DFT results

In experiments on unstrained SiO2 (P3221), the volume is 12.54 Å³/atom (diffraction). Calculations on α-quartz SiO2 (ε_[1-100] = +3%, uniaxial) with non-SCC DFTB (tight binding) yield a volume of 12.6 Å³/atom.
In the lab, LaAl2 (Fd-3m) shows a C11 of 144 GPa. Calculations on cubic Laves phase LaAl2 in No. 227 with DFT (LDA) yield an electronic DOS in a window of about ±0.2 eV centered on the Fermi energy of 0.638 states/eV per atom, a shear modulus (VRH average) of 49.28 GPa, a Young's modulus E in the Hill approximation of 120.6 GPa, a C11 of 149.6 GPa, a C12 of 34.20 GPa and a C44 of 44.36 GPa.
With r2SCAN+D3(BJ)-ATM, we obtain for hexagonal InGaS2 in No. 187 an average electron effective mass of 0.20 m_0.
With WC, we obtain for monoclinic CoRu3Ge2Si2 in No. 6 an electronic DOS in a window of about ±0.2 eV centered on the Fermi energy of 0.668 states/eV per atom, a spin polarization near EF of -7.54 % and a maximum site-projected spin moment of 0.539 μB.
With DFT-PBEsol, we obtain for tetragonal Mg2ZrTiO6 in No. 99 an enthalpy of formation of -2.86 eV per atom.
Calculations on trigonal InAsO4 in No. 152 with DFT-PBEsol yield an average electron effective mass of 0.37 m_0.
Calculations on orthorhombic Na3PAs2Cl2 in No. 42 with PET-OMAD-S (machine-learned potential) yield a volume of 24.0 Å³/atom.
With SevenNet-0 (machine-learned potential), we obtain for rhombohedral MgCdSn2O6 in No. 146 (+0.75% isotropic strain within the (10-10) plane) a volume of 12.7 Å³/atom.
With DFT-PBE, we obtain for hexagonal AlHfN2F in No. 187 a calculated band gap of 1.89 eV.
Calculations on ReAg2Cl6 in R-3 (-0.8% biaxial strain in the (0001) plane) with rev-vdW-DF2 yield a magnetization M of 0.33 μ_B/atom.
Calculations on TaNbN2 in Pmm2 with DFT-PBEsol yield a frequency of the lowest Γ-point optical mode (negative values denote imaginary frequencies) of 208.5 cm-1.
Calculations on trigonal IrAl in No. 156 with DFT-PBEsol yield an electronic DOS in a window of about ±0.2 eV centered on the Fermi energy of 0.524 states/eV per atom.